Simulation summary

Compound & Symmetry & System & experimental value & Functional & Calculated band gap E_g [eV] \\
\hline
tungsten(IV) telluride & P-6m2, #187 & - & WTe2 (1T' monolayer, Pmn21): band gap = 0.06 eV (monolayer, film, doped, ARPES) & CAM-B3LYP & 3.57 \\
Nb4Rh & I4/m, #87 & - & - & HISS & 0.00 \\
RbCaH2F & P4/mmm, #123 & [100] axis strained by +1.6%, remaining dimensions unchanged & - & DSH & 6.18 \\
RuNiRh & I4mm & - & - & rev-vdW-DF2 & 0.00 \\